Crystal & Symmetry & Case & Theory & Remark & Result & experiment \\
\hline
Co5 Pd3 & R3m & at 5 GPa & r2SCAN+rVV10 & - & net magnetization 1.33 μB per atom & - \\
Xe & Fm-3m & - & DSH & - & theoretical band-gap energy 10.21 eV & Xe (solid, Fm-3m): band gap = 9.3 eV (55 K) \\
Cu1 Fe2 Zr3 & Cmmm & - & DFT (r2SCAN) & - & cell volume per atom 16.2 Å³ per atom & - \\
Ag1 Ni1 Ti4 & P4/mmm & - & hybrid DFT (HSE06) & - & theoretical band-gap energy 0.00 eV & - \\
AgAuIn4 & Pmma & - & DFT (r2SCAN) & doubtful: the cells may differ in a second way, such as a distortion that only some of them made, so their differences needn't come from the stated change & relative energy vs. P-6m2 ordering -3.583 meV atom⁻¹ & - \\
VSn3S2Se6 & P2/m & - & rev-vdW-DF2 & - & net magnetization 0.08 μB per atom & - \\
Ca1 O9 Sr2 Zr3 & Pm & - & DFT (LDA) & doubtful & directional harmonic mean hole mass ⟨1/mh*⟩⁻¹ 2.801 m₀ & - \\
Hf2STe3 & C2/m & +1% biaxial strain in the (100) plane & r2SCAN+D3(BJ) & doubtful: the result may have an error that comes from the set-up or the analysis & distance from Hf to its farthest first-shell neighbor 2.922 angstrom & - \\
SrCa5Se6 & C2/m & - & DFT (r2SCAN) & - & theoretical minimum direct band gap 3.179 eV & - \\
Co1 Cu1 P1 & F-43m & at the lattice parameters of CoCuAs & DFT (r2SCAN) & - & N(E) within ~0.2 eV of EF 0.432 states/eV per atom; mean Fermi velocity ⟨vF⟩ 6.121 10⁵ m/s; spin polarization P close to the Fermi level 5.29 %; isotropic shear modulus μ (Hill approximation) 58.57 GPa; isotropic Young's modulus in the Voigt–Reuss–Hill (VRH) scheme 149.8 GPa; C11 183.1 GPa & - \\
CrSi (chromium monosilicide) & P213 & - & OFR2 & - & cell volume per atom 11.8 Å³ per atom & volume = 12.33 Å³/atom (diffraction) \\
Co1 Mn2 Si3 & Cmmm & - & DFT (PBEsol) & not the ground state & crystallographic density Dx 5.374 g/cm3; ⟨dNN⟩ 2.382 angstrom; lattice constant a 4.903 angstrom; b-axis length 8.289 angstrom; lattice parameter c 3.848 angstrom; ⟨d⟩ from the Si site to its 6 NNs 2.393 angstrom & - \\
Cd2 Se1 Te3 Zn2 & Amm2 & - & DFT (LDA) & - & theoretical minimum direct band gap 0.297 eV & - \\
FePd2Ni & P2/m & - & EAM (force field) & - & K0 168 GPa & - \\
Fe5 Hf1 & F-43m & - & DFT (LDA) & - & cell volume per atom 12.0 Å³ per atom & - \\
Li4NiN2 & Immm & - & DFT (PBEsol) & not the ground state & N(E) within ~0.2 eV of EF 0.218 states/eV per atom; spin polarization P close to the Fermi level 2.54 %; isotropic shear modulus μ (Hill approximation) 27.10 GPa; isotropic Young's modulus in the Voigt–Reuss–Hill (VRH) scheme 68.80 GPa; Poisson's ratio (Hill) 0.269; longitudinal acoustic velocity (polycrystalline average) 6.173 km s⁻¹ & - \\